Calculated properties

- CdTa3B8 [P6/mmm, #191]: r²SCAN+SOC DOS within ~0.4 eV of EF 0.240 states/eV per atom
- Sc3Pt2Al [Immm, #71]: HSE DOS within ~0.4 eV of EF 0.481 states/eV per atom
- TiMo2Ga9 [Fmmm, #69]: r²SCAN+rVV10 DOS within ~0.4 eV of EF 0.366 states/eV per atom
- NiSn [P63/mmc, #194]: r²SCAN DOS within ~0.4 eV of EF 0.489 states/eV per atom
- La2CoNiSe6 [R-3, #148]: HISS+SOC DOS within ~0.4 eV of EF 0.198 states/eV per atom
- CoRhSi4 [P4/mmm, #123]: r²SCAN+rVV10 DOS within ~0.4 eV of EF 0.247 states/eV per atom
- ZrOs [R-3m, #166]: GGA-PBEsol DOS within ~0.4 eV of EF 0.235 states/eV per atom, G_Hill 106.2 GPa, aggregate Young's modulus Y (VRH) 275.8 GPa, C11 364.9 GPa, C12 153.7 GPa, C13 163.7 GPa
- PtB [C2/m]: OFR2 DOS within ~0.4 eV of EF 0.283 states/eV per atom
- Ir4Ni [I4/m, #87]: GGA-PBEsol DOS within ~0.4 eV of EF 1.160 states/eV per atom, G_Hill 191.8 GPa, aggregate Young's modulus Y (VRH) 487.8 GPa, C11 569.9 GPa, C12 243.2 GPa, C13 259.8 GPa
- Ta8Ge3C [P422]: GGA-PBEsol DOS within ~0.4 eV of EF 0.502 states/eV per atom, G_Hill 104.2 GPa, aggregate Young's modulus Y (VRH) 270.8 GPa, C11 366.2 GPa, C12 154.3 GPa, C13 173.2 GPa
- cubic NiAs2: GGA-PBEsol DOS within ~0.4 eV of EF 0.278 states/eV per atom
- Zr5Al [Cmmm, #65]: MS-PBEl DOS within ~0.4 eV of EF 1.085 states/eV per atom
- ordered Ba2Sb0.25As0.75 [Amm2, #38]: WC DOS within ~0.4 eV of EF 0.594 states/eV per atom
- Ta3AgAu [I4mm]: DFT-LDA DOS within ~0.4 eV of EF 0.609 states/eV per atom
- Hf2Co [I4/mcm, #140]: SCAN+rVV10 DOS within ~0.4 eV of EF 0.908 states/eV per atom
- YZr4O9 [P1], at 7.5 GPa: GGA-PBEsol DOS within ~0.4 eV of EF 0.274 states/eV per atom
- Ga [P-1, #2]: DFT-LDA DOS within ~0.4 eV of EF 0.357 states/eV per atom
- BaPdZnSi [R3m, #160]: optPBE-vdW DOS within ~0.4 eV of EF 0.576 states/eV per atom
- Y6Zn3AlGa2 [Immm, #71]: HSE DOS within ~0.4 eV of EF 0.472 states/eV per atom
- Mg2LaYSc2Pt4 [C222]: GGA-PBEsol DOS within ~0.4 eV of EF 0.703 states/eV per atom, Γ-point frequency of the computational cell's topmost phonon branch 346.3 cm-1, excess enthalpy over a mechanical mixture of I-4m2 MgLaScPt2 and I-4m2 MgYScPt2 -0.229 meV per atom
- NiZnAs [F-43m, #216]: HSE DOS within ~0.4 eV of EF 0.332 states/eV per atom
- ordered PtSe1.2Te0.8 [P3m1, #156], under 1 GPa pressure: optB86b-vdW DOS within ~0.4 eV of EF 0.340 states/eV per atom
- Cd3HgSn4S4 [Cm]: r²SCAN DOS within ~0.4 eV of EF 0.197 states/eV per atom
- MnWB4 [Immm, #71]: HSE DOS within ~0.4 eV of EF 0.269 states/eV per atom, spin polarization ratio near the Fermi energy 33.76 %, Γ-point frequency of the computational cell's topmost phonon branch 885.5 cm-1, max. atomic spin moment ms 4.014 Bohr magnetons
- Ga6N2SbAs3 [P1, #1]: HSE DOS within ~0.4 eV of EF 0.028 states/eV per atom, excess enthalpy over a mechanical mixture of Imm2 Ga3NAs2 and Imm2 Ga3NSb2 17.02 meV per atom
- bcc In: DFT-LDA DOS within ~0.4 eV of EF 0.442 states/eV per atom, ħω_p (directional average) 10.82 eV, orientation-averaged ρλ product 6.799 10⁻¹⁶ Ω m² [experiment: In (I4/mmm): plasma energy = 10.9 eV (unrestricted Drude plus two-Lorentz fit)]
- CaAu3Al2 [P6/mmm, #191]: MS-PBEl (remark: doubtful) DOS within ~0.4 eV of EF 0.388 states/eV per atom
- WS2O [P6/mmm, #191]: DFT-LDA DOS within ~0.4 eV of EF 0.385 states/eV per atom, G_Hill 66.38 GPa, aggregate Young's modulus Y (VRH) 166.1 GPa, C11 204.4 GPa, C12 51.78 GPa, C13 21.04 GPa
- Y6AsPSe4 [C2/m, #12]: HSE DOS within ~0.4 eV of EF 0.350 states/eV per atom
- Sc3In2Sn [P4/mmm, #123]: GGA-PBEsol DOS within ~0.4 eV of EF 0.945 states/eV per atom, Γ-point frequency of the computational cell's topmost phonon branch 240.7 cm-1
- SnPtMo2S8 [P-6m2]: GFN1-xTB (tight binding) (remark: doubtful: it relaxed to a cell whose proportions differ from the given one's by over 8%) DOS within ~0.4 eV of EF 0.363 states/eV per atom
- Sc3Co6In2Ga [C2/m, #12]: GGA-PBEsol DOS within ~0.4 eV of EF 0.480 states/eV per atom, G_Hill 71.86 GPa, aggregate Young's modulus Y (VRH) 186.0 GPa, Poisson's ratio (Voigt–Reuss–Hill average) 0.294, longitudinal wave velocity of the polycrystalline aggregate 5.587 km/s, polycrystalline shear wave velocity 3.016 km/s